Computed values

Task: estimate the hybrid DFT (HSE06) result for the ZrHfO4(100) surface (P2_1) (10.1 Å slab).
Answer: calculated lowest direct bandgap 4.957 eV

Q: What does optB88-vdW give for the Sc2InN3(11-20) surface (P3m1) (6.9 Å slab)?
A: The calculated lowest direct bandgap is 1.243 eV.

In experiments on bulk Ga0.5In0.5P (CuPt-ordered, R3m), the band gap is 1.85 eV (298 K, ordered alloy, smallest gap observed).
Task: estimate the HSE06@PBE result for the CuPt-type GaInP2(11-20) surface (8.0 Å slab).
Answer: calculated lowest direct bandgap 2.249 eV

In the lab, BN (hexagonal (h-BN), P63/mmc) shows a smallest direct gap of 6.4 eV (film, 300 K, photocurrent spectroscopy).
Task: estimate the hybrid DFT (HSE06) result for a 2D sheet of r-BN (R3m) (1-layer).
Answer: calculated lowest direct bandgap 6.118 eV

Task: estimate the HSE06@PBE result for the AlGaS3(010) surface (Cm) (7.2 Å slab).
Answer: calculated lowest direct bandgap 2.462 eV

As measured, bulk Ga2O3 (corundum, R-3c) has a smallest direct gap of 5.32 eV.
Task: estimate the PBE0@PBE result for the (0001) surface of α-Ga2O3 (R-3c) (9.1 Å film).
Answer: calculated lowest direct bandgap 5.073 eV

Task: estimate the rev-vdW-DF2 result for a sheet of WMoS2Te2 (Cm) (1 layer).
Answer: calculated lowest direct bandgap 1.364 eV

Q: What does HSE06@PBE give for a 2D sheet of LuYCl6 (C2) (2 monolayers)?
A: The calculated lowest direct bandgap is 6.499 eV.

Experimentally, bulk TiO2 (anatase, I41/amd) has a smallest direct gap of 3.5 eV.
Q: What does HSEsol give for the bronze-phase TiO2(110) surface (10.7 Å slab)?
A: The calculated lowest direct bandgap is 4.315 eV.

In the lab, bulk PbTe (rocksalt, Fm-3m) shows a smallest direct gap of 0.32 eV (300 K).
Task: estimate the HSE06@PBE result for the (001) surface plane of altaite (PbTe) (9.7 Å slab).
Answer: calculated lowest direct bandgap 1.137 eV

Q: What does hybrid DFT (HSE06) give for a 2D sheet of YLaGeI2 (R3m) (1-layer)?
A: The calculated lowest direct bandgap is 0.919 eV.

When InP (F-43m) is measured, the band gap is 1.35 eV (cubic (-43m)).
Task: estimate the RPBE+D3(BJ) result for zinc-blende InP.
Answer: calculated lowest direct bandgap 0.542 eV

Task: estimate the DFT (PBE) result for the Zn2Mg3O5(001) surface (Immm) (15.1 Å slab).
Answer: calculated lowest direct bandgap 1.294 eV

When bulk CsBr (CsCl type, Pm-3m) is measured, the band gap is 7.3 eV (mostly low-temperature values).
Q: What does r2SCAN+D3(BJ) give for the CsCl-type CsBr(110) surface (Pm-3m) (6.0 Å slab)?
A: The calculated lowest direct bandgap is 4.772 eV.

Q: What does HSE06+D3(BJ)-ATM give for PbFCl-type LaOCl?
A: The calculated lowest direct bandgap is 5.702 eV.

Experiment gives bulk NbLiO3 (R3c) a smallest direct gap of 4.3 eV (single crystal, 298 K, direct transition).
Task: estimate the HSE06@PBE result for the ilmenite-type NbLiO3(0001) surface (4.7 Å slab).
Answer: calculated lowest direct bandgap 6.050 eV

Task: estimate the PBE+D3(BJ) result for a 2D sheet of Sn3MgO4 (I4mm) (1-layer).
Answer: calculated lowest direct bandgap 2.600 eV

In the lab, bulk As2Te3 (C2/m) shows a band gap of 0.43 eV.
Q: What does hybrid DFT (HSE06) give for a sheet of As2Te3 (C2/m) (3 layers) (remark: doubtful: the step to a band edge, which was taken from another method's bands, may not hold here)?
A: The calculated lowest direct bandgap is 0.902 eV.

As measured, GaSe (P-6m2) has a smallest direct gap of 2.13 eV (10 K, quoted from Cingolani 1988).
Task: estimate the DFT (LDA) result for 2H ε-GaSe.
Answer: calculated lowest direct bandgap 0.524 eV

Q: What does HSE06@PBE give for the GaAlAs2(010) surface (Cm) (9.9 Å slab)?
A: The calculated lowest direct bandgap is 2.330 eV.

Measurements on In0.5Ga0.5N (alloy, wurtzite, P63mc) find a band gap of 1.75 eV (film, 295 K, optical absorption).
Task: estimate the HSE06@PBE result for the GaInN2(010) surface (Pmc2_1) (11.8 Å slab).
Answer: calculated lowest direct bandgap 1.279 eV

Measurements on bulk Y2O3 (cubic, Ia-3) find a band gap of 5.6 eV.
Task: estimate the DFT (LDA) result for the Y2O3(0001) surface (R-3c) (10.1 Å slab).
Answer: calculated lowest direct bandgap 2.662 eV

Task: estimate the hybrid DFT (HSE06) result for the (110) surface of zinc-blende SiGe (F-43m) (7.9 Å film, hydrogen-capped).
Answer: calculated lowest direct bandgap 1.990 eV

As measured, Cd0.5Zn0.5S0.5Se0.5 (wurtzite, P63mc) has a band gap of 2.45 eV (film, 300 K, optical transmission).
Task: estimate the GLLB-SC result for ZnCdSSe (P3m1).
Answer: calculated lowest direct bandgap 1.604 eV

Experiment gives bulk SiO2 (P42/mnm) an optical gap of 8.75 eV (single crystal, 290 K, optical absorption threshold).
Q: What does DFT (r2SCAN) give for the alpha-cristobalite SiO2(001) surface (P4_12_12) (8.8 Å slab)?
A: The calculated lowest direct bandgap is 4.185 eV.

As measured, bulk PtCs2Br6 (Fm-3m) has an optical gap of 1.88 eV (powder).
Task: estimate the HSE06@PBE result for the vacancy-ordered double perovskite PtCs2Br6(110) surface (11.3 Å slab).
Answer: calculated lowest direct bandgap 2.417 eV

In experiments on bulk SiC (cubic, F-43m), the smallest direct gap is 6.0 eV (300 K).
Task: estimate the HSE06@PBE result for the 2H-SiC(10-10) surface (slab thickness 5.4 Å, H-passivated).
Answer: calculated lowest direct bandgap 4.556 eV

Experimentally, bulk PbS0.5Se0.5 (alloy, Fm-3m) has a band gap of 0.33 eV (300 K).
Task: estimate the hybrid DFT (HSE06) result for the (11-20) surface of Pb2SSe (R-3m) (8.5 Å film).
Answer: calculated lowest direct bandgap 1.821 eV

Experiment gives bulk HfO2 (phase not stated) a smallest direct gap of 5.9 eV.
Task: estimate the DFT (PBE) result for the rutile HfO2(001) surface (8.1 Å slab) (remark: doubtful).
Answer: calculated lowest direct bandgap 3.160 eV

Q: What does HSE06@PBE give for CdMgSe2 (P3m1)?
A: The calculated lowest direct bandgap is 2.136 eV.

Q: What does HSE06@PBE give for Al2CS (R3m)?
A: The calculated lowest direct bandgap is 2.728 eV.

Q: What does DFT (LDA) give for a 2D sheet of Bi2SbAsSeTe5 (Pm) (2 monolayers)?
A: The calculated lowest direct bandgap is 0.384 eV.